DFT results

Crystal  Symmetry  System  measured  Method  Result
half-Heusler AlLiSi  -  -  -  derived from r²SCAN and from AFQMC on cohesion (with the RPA's size correction)  cohesive energy by AFQMC per volume 0.2067 eV/Å³
Pb8Ti8O23  Pm  (010) surface  -  r²SCAN+U  surface energy 0.80 J/m²
K2SrBe2F8  R-3m  -  -  AFQMC on cohesion (against r²SCAN)  correction by AFQMC to the cohesive energy -0.06 eV per atom
InTi3O  Pm-3m  -  -  DFT-r2SCAN  volume 14.8 Å³ per atom
Ag2Tl2GeTe4  P2/c  -  -  HSE06 with spin-orbit coupling  theoretical band gap 0.00 eV
BiAuSr2(111) slab  Fm-3m  -  -  DFT-r2SCAN  surface energy 0.49 J/m²
NiAs-type manganese antimonide  -  -  saturation moment per atom = 1.75 μB (0 K)  DFT-r2SCAN  net magnetic moment 1.86 μB per atom
Sn6V6Y  P6/mmm  -  -  r²SCAN+rVV10  formation energy -0.30 eV per atom
InHf6N  R-3  -  -  DFT-r2SCAN  net magnetic moment 0.00 μB per atom
cubic silver molybdate  -  -  optical gap = 3.38 eV (the highest of five samples, the lowest being 3.30 eV, at an unstated temperature, by diffuse reflectance, on a powder)  DFT-HSE06  theoretical band gap 3.59 eV
Ga3Fe3Mn2  C2/m  -  -  DFT-r2SCAN  density 7.71 g/cm³; energy above competing phases 147 meV/atom; cohesive energy 3.66 eV/atom; states at Fermi level 0.58 per eV per atom
huebnerite manganese tungstate(010) slab  -  -  -  r²SCAN+U  surface energy 0.53 J/m²
Cu2GaBS4  I-4  -  -  DFT-HSE06  theoretical band gap 3.05 eV
Sc2CoZn  P4/mmm  -  -  DFT-r2SCAN  density 5.19 g/cm³; energy above competing phases -7 meV/atom; cohesive energy 3.93 eV/atom; states at Fermi level 0.51 per eV per atom
MgBa2O3  Fddd  -  -  DFT-HSE06  theoretical least direct gap 3.67 eV
InPd4Mn2Sb  R-3m  -  -  DFT-r2SCAN  formation energy -0.51 eV per atom
AlHo4Se2  Cmcm  -  -  r²SCAN+rVV10  density 7.87 g/cm³; energy above competing phases 41 meV/atom; states at Fermi level 0.60 per eV per atom
Ga2BaSiS6  P1  spin polarization neglected  -  DFT-HSE06  volume 23.5 Å³ per atom
ullmannite-type IrSbSe  -  carriers: electrons  -  DFT-HSE06  electron mass in HSE06, in the lightest direction 1.44 mₑ; electron mass in HSE06, in the heaviest direction 1.44 mₑ; assured density-of-states mass of the electrons in HSE06 1.91 mₑ; complexity factor of the electrons in HSE06 4.1; assured complexity factor of the electrons in HSE06 3.3; least vertical distance from the electrons' band to the next, near its edge, in HSE06 0.00 eV
chalcopyrite CaGeN2  -  -  -  AFQMC on cohesion (against r²SCAN)  correction by AFQMC to the cohesive energy -0.02 eV per atom
arsenopyrite-type RuSbTe  P21/c  -  -  DFT-r2SCAN  volume 22.3 Å³ per atom
Bi12GeO20  I23  -  -  DFT-r2SCAN  theoretical least direct gap 3.28 eV
Mn6C  Cmcm  -  -  r²SCAN+DMFT at 600 K with a fixed double counting  magnetic ions' share of the states at the poorer edge of the gap by DMFT, taken as 0 if there is no gap or a wide band sets it 0.00 %; mean lasting moment of the Mn atoms by DMFT 1.89 μB
CuPd4Fe3  P4/mmm  -  -  DFT-r2SCAN  volume 13.6 Å³ per atom